As measured, undoped BN (cubic, F-43m) has a band gap of 6.5 eV. According to optB88-vdW, P incorporated on the N sublattice in cubic BN (1 in 27) has a calculated widest gap in the density of states around E<sub>F</sub> of 3.942 eV and a calculated E<sub>LUMO</sub> − E<sub>HOMO</sub> of 3.942 eV.

According to PBE0@PBE, Sn incorporated on the Ge sublattice (site 1 of 2) in Ge<sub>3</sub>Si<sub>3</sub>N<sub>8</sub> in P3, no. 143 (1 in 6) has a calculated widest gap in the density of states around E<sub>F</sub> of 5.336 eV and a calculated E<sub>LUMO</sub> − E<sub>HOMO</sub> of 5.336 eV.

Experiment gives Al2Te3 (phase not stated) a band gap of 2.4 eV. According to r²SCAN+D3(BJ), Al<sub>2</sub>Te<sub>3</sub> in I4<sub>1</sub>md, no. 109 has a calculated widest gap in the density of states around E<sub>F</sub> of 2.103 eV and a calculated E<sub>LUMO</sub> − E<sub>HOMO</sub> of 2.103 eV.

According to HSE06, W incorporated on the Ca sublattice in davemaoite (CaSiO<sub>3</sub>) in Pm-3m, no. 221 (1 in 8) has a calculated widest gap in the density of states around E<sub>F</sub> of 2.763 eV, a calculated E<sub>LUMO</sub> − E<sub>HOMO</sub> of 1.619 eV, a M<sub>tot</sub> per cell of 4 μB and a maximum site-projected spin moment of 3.140 μB.

According to HSE06, In<sub>3</sub>Ga<sub>4</sub>P<sub>5</sub>As<sub>2</sub> in Cm, no. 8 has a calculated widest gap in the density of states around E<sub>F</sub> of 1.085 eV and a calculated E<sub>LUMO</sub> − E<sub>HOMO</sub> of 1.085 eV.

Experimentally, undoped Al2SiO5 (andalusite, Pnnm) has a band gap of 9.2 eV (300 K, normal-incidence specular reflectance). According to PBEsol, Cr incorporated on the Al sublattice (6-fold site) in andalusite (Al<sub>2</sub>SiO<sub>5</sub>) (1 in 8) has a calculated widest gap in the density of states around E<sub>F</sub> of 1.923 eV and a calculated E<sub>LUMO</sub> − E<sub>HOMO</sub> of 1.923 eV.

According to SG4, Sr<sub>3</sub>Ca<sub>15</sub>Bi<sub>2</sub>Te<sub>16</sub> in C2/m, no. 12 (middle pair) has a calculated widest gap in the density of states around E<sub>F</sub> of 0.819 eV and a calculated E<sub>LUMO</sub> − E<sub>HOMO</sub> of 0.000 eV.

According to LDA, Pd substituting for Sn in Ruddlesden-Popper Ba2SnO4 in I4/mmm (1 in 5) has a calculated widest gap in the density of states around E<sub>F</sub> of 1.563 eV and a calculated E<sub>LUMO</sub> − E<sub>HOMO</sub> of 1.563 eV.

Experimentally, ZnP2 (P21/c) has a band gap of 1.6 eV (beta, monoclinic, exciton optical spectroscopy). At the HSE06 level, beta-ZnP<sub>2</sub> in P2<sub>1</sub>/c, no. 14 shows a calculated widest gap in the density of states around E<sub>F</sub> of 1.494 eV and a calculated E<sub>LUMO</sub> − E<sub>HOMO</sub> of 1.494 eV.

At the r2SCAN level, Sc incorporated on the La sublattice in pyrochlore La<sub>2</sub>Zr<sub>2</sub>O<sub>7</sub> (1 in 8) shows a calculated widest gap in the density of states around E<sub>F</sub> of 4.483 eV and a calculated E<sub>LUMO</sub> − E<sub>HOMO</sub> of 4.483 eV.

According to HSE06, Cd incorporated on the Zn sublattice in Ag<sub>2</sub>ZnI<sub>4</sub> in Pmn2<sub>1</sub>, no. 31 (1 in 4) has a calculated widest gap in the density of states around E<sub>F</sub> of 3.168 eV and a calculated E<sub>LUMO</sub> − E<sub>HOMO</sub> of 3.168 eV.

At the DD-RSH-CAM level, CsCd<sub>4</sub>P<sub>3</sub> in P4/mmm, no. 123 shows a calculated widest gap in the density of states around E<sub>F</sub> of 1.286 eV and a calculated E<sub>LUMO</sub> − E<sub>HOMO</sub> of 1.286 eV.

According to GW (G0W0@r²SCAN), P incorporated on the As sublattice in Ga<sub>2</sub>Al<sub>2</sub>AsSb<sub>3</sub> in C2, no. 5 (1 in 4) has a calculated widest gap in the density of states around E<sub>F</sub> of 1.398 eV and a calculated E<sub>LUMO</sub> − E<sub>HOMO</sub> of 1.398 eV.

As measured, undoped Sb2SeTe2 (R-3m) has a band gap of 0.34 eV (296 K, optical transmission). According to r²SCANh, Lu substituting for Sb in tetradymite-type Sb2SeTe2 in R-3m (1 in 14) (remark: doubtful) has a calculated widest gap in the density of states around E<sub>F</sub> of 0.867 eV and a calculated E<sub>LUMO</sub> − E<sub>HOMO</sub> of 0.867 eV.

According to vdW-DF-cx, Pb incorporated on the Al sublattice (site 2 of 2) in defect chalcopyrite ZnAl<sub>2</sub>Te<sub>4</sub> (1 in 10) has a calculated widest gap in the density of states around E<sub>F</sub> of 1.102 eV and a calculated E<sub>LUMO</sub> − E<sub>HOMO</sub> of 0.030 eV.

At the PBEsol0 level, PbTi<sub>3</sub>O<sub>7</sub> in P2<sub>1</sub>/m, no. 11 shows a calculated widest gap in the density of states around E<sub>F</sub> of 4.080 eV and a calculated E<sub>LUMO</sub> − E<sub>HOMO</sub> of 4.080 eV.

At the TASK level, neutral interstitial Tl in TlGe<sub>3</sub>SbTe<sub>5</sub> in Cm, no. 8 (30-atom cell) shows a calculated widest gap in the density of states around E<sub>F</sub> of 0.332 eV and a calculated E<sub>LUMO</sub> − E<sub>HOMO</sub> of 0.000 eV.

According to HSE06, Si incorporated on the Al sublattice in Cs<sub>2</sub>LiAlCl<sub>6</sub> in Fm-3m, no. 225 (1 in 4) has a calculated widest gap in the density of states around E<sub>F</sub> of 2.425 eV, a calculated E<sub>LUMO</sub> − E<sub>HOMO</sub> of 1.134 eV, a M<sub>tot</sub> per cell of 1 μB and a maximum site-projected spin moment of 0.304 μB.

At the ωB97X level, CaPb<sub>7</sub>Se<sub>8</sub> in P4/mmm, no. 123 (far pair) shows a calculated widest gap in the density of states around E<sub>F</sub> of 4.489 eV and a calculated E<sub>LUMO</sub> − E<sub>HOMO</sub> of 4.489 eV.

At the PBEsol level, P substituting for O in EuMoO4 in C2/c (1 in 16) shows a calculated widest gap in the density of states around E<sub>F</sub> of 0.387 eV and a calculated E<sub>LUMO</sub> − E<sub>HOMO</sub> of 0.000 eV.

When undoped ZnSnP2 (I-42d) is measured, the band gap is 1.45 eV (298 K). At the HSEsol level, Zr incorporated on the Sn sublattice in chalcopyrite ZnSnP<sub>2</sub> in I-42d, no. 122 (1 in 8) shows a calculated widest gap in the density of states around E<sub>F</sub> of 1.619 eV and a calculated E<sub>LUMO</sub> − E<sub>HOMO</sub> of 1.619 eV.

Measurements on YTaO4 (C2/c) find a band gap of 5.0 eV (transmittance). At the LDA level, fergusonite YTaO<sub>4</sub> in C2/c, no. 15 shows a calculated widest gap in the density of states around E<sub>F</sub> of 4.006 eV and a calculated E<sub>LUMO</sub> − E<sub>HOMO</sub> of 4.006 eV.

According to HSE06, Ge incorporated on the Sn sublattice in LiSnBr<sub>3</sub> in R3c, no. 161 (1 in 8) has a calculated widest gap in the density of states around E<sub>F</sub> of 3.827 eV and a calculated E<sub>LUMO</sub> − E<sub>HOMO</sub> of 3.827 eV.

According to r²SCANh, Se incorporated on the S sublattice in CaCu<sub>2</sub>GeS<sub>4</sub> in I-42m, no. 121 (1 in 16) has a calculated widest gap in the density of states around E<sub>F</sub> of 2.135 eV and a calculated E<sub>LUMO</sub> − E<sub>HOMO</sub> of 2.135 eV.

At the HSE06 level, a neutral Ag vacancy in BaAgAuSnSe4 in C2 (32-atom cell) shows a calculated widest gap in the density of states around E<sub>F</sub> of 0.938 eV and a calculated E<sub>LUMO</sub> − E<sub>HOMO</sub> of 0.000 eV.

According to HSE06, Sb incorporated on the Mg sublattice in Li<sub>2</sub>CaMgCl<sub>6</sub> in R3, no. 146 (1 in 4) has a calculated widest gap in the density of states around E<sub>F</sub> of 2.146 eV, a calculated E<sub>LUMO</sub> − E<sub>HOMO</sub> of 2.116 eV, a M<sub>tot</sub> per cell of 1 μB and a maximum site-projected spin moment of 0.430 μB.

At the DD-RSH-CAM level, Cu3PS4 in Pmn21 shows a calculated widest gap in the density of states around E<sub>F</sub> of 2.558 eV and a calculated E<sub>LUMO</sub> − E<sub>HOMO</sub> of 2.558 eV.

According to r²SCANh, N incorporated on the O sublattice (next to 4 Cd) in MgCd<sub>4</sub>O<sub>5</sub> in I-4, no. 82 (1 in 20) has a calculated widest gap in the density of states around E<sub>F</sub> of 0.581 eV, a calculated E<sub>LUMO</sub> − E<sub>HOMO</sub> of 0.581 eV, a M<sub>tot</sub> per cell of 1 μB and a maximum site-projected spin moment of 0.521 μB.

According to HSE06, YSc4CuS8 in R3m has a calculated widest gap in the density of states around E<sub>F</sub> of 2.137 eV and a calculated E<sub>LUMO</sub> − E<sub>HOMO</sub> of 2.137 eV.

At the M06-SX level, K<sub>3</sub>TaNb<sub>2</sub>O<sub>9</sub> in Pm, no. 6 shows a calculated widest gap in the density of states around E<sub>F</sub> of 3.955 eV and a calculated E<sub>LUMO</sub> − E<sub>HOMO</sub> of 3.955 eV.

Measurements on Ba2LaRuO6 (P-1) find an ordered moment of 1.96 μB (powder, for Ru, neutron diffraction). According to B1WC, Ba₂LaRuO₆ in P1̄ (remark: not the ground state) has a calculated widest gap in the density of states around E<sub>F</sub> of 1.906 eV, a calculated E<sub>LUMO</sub> − E<sub>HOMO</sub> of 1.906 eV and a maximum site-projected spin moment of 2.110 μB.

According to AM05, Sb incorporated on the Sn sublattice in Mg<sub>2</sub>Sn<sub>2</sub>GeO<sub>8</sub> in C2/m, no. 12 (1 in 4) has a calculated widest gap in the density of states around E<sub>F</sub> of 1.712 eV and a calculated E<sub>LUMO</sub> − E<sub>HOMO</sub> of 0.000 eV.